Computed values

DFT-PBEsol gives CaCN2 in R-3m a mean atomic volume of 14.3 Å³ per atom. Experiment gives CaCN2 (R-3m) a volume of 14.54 Å³/atom (diffraction).